Calculated properties

Within HSE06, the (001) surface of Pd6Au5Al (space group Immm) (6.2 Å film) is found to have a calculated energy band gap of 0.00 eV.
a (100)-oriented LaPdGeP surface (space group P4/nmm, #129) (6.2 Å film) was studied in HSE06, where its calculated energy band gap equals 0.00 eV.
Within PBE0@PBE, a 2D sheet of 2H-CdI2 (2 layers) is found to have a calculated energy band gap of 4.01 eV. In the lab, CdI2 (P-3m1) shows a band gap of 3.48 eV (an indirect gap, at 77 K, by optical absorption, on a single crystal).
a (100)-oriented BaRhPdSb2 surface (space group P4/nmm, #129) (7.0 Å film) was studied in HISS, where its calculated energy band gap equals 0.00 eV.
Within DD-PBE0, ZnTe (space group P4/nmm, #129) is found to have a calculated energy band gap of 1.17 eV. As measured, ZnTe (F-43m) has a band gap of 2.39 eV (2 K).
Mg4Zn2S4TeSe (space group Cm, #8) was studied in HSE06, where its calculated energy band gap equals 3.59 eV.
Within optB88-vdW, the (10-10) surface of PdSn (space group P63/mmc) (14.1 Å film) is found to have a calculated energy band gap of 0.00 eV. Experimentally, bulk PdSn (B31, Pnma) has a band gap of 0 eV (a metal, no gap).
Within r²SCAN+rVV10, a (100)-oriented Zr3SnN surface (space group Cmcm, #63) (5.1 Å film) is found to have a calculated energy band gap of 0.00 eV.
Within AM05, Rb2MgFeH6 (space group P-3m1, #164) is found to have a calculated energy band gap of 1.34 eV.
TbIr2Si2 (space group P4/nmm, #129) was studied in HSE06, where its calculated energy band gap equals 0.00 eV.
Sc2Pd3Sn2 (space group R3m, #160) was studied in r2SCAN, where its calculated energy band gap equals 0.00 eV.
a (100)-oriented MnPt7Ge2 surface (space group I4/mmm, #139) (3.9 Å film) was studied in HSE06, where its calculated energy band gap equals 0.00 eV.